Simulation summary

| compound | symmetry | case | method | volume per atom [Å³ per atom] | experiment |
|---|---|---|---|---|---|
| NiAgC4N4 | Cmcm | - | r2SCAN+rVV10 | 15.8 | - |
| Mg2Cd2STe3 | Cm | - | PET-OMAD-S (machine-learned potential) | 30.9 | - |
| NaLiRaSnSe4 | I-4 | uniaxial [001] strain of +1.2% | r2SCAN | 29.7 | - |
| hexagonal potassium antimonide | - | - | MS1 | 44.2 | volume 42.02 Å³/atom (diffraction) |
| LaFe2C2 | I4/mmm | +1.5% biaxial strain in the (001) plane | MACE-MPA-0 (machine-learned potential) | 12.6 | - |
| dihafnium sulfide | P-3m1 | - | r2SCAN-L | 19.3 | - |
| LaRhGe | P-6m2 | - | optPBE-vdW | 22.6 | - |
| magnesium sesquicarbide | C2/m | - | MS1 | 10.9 | - |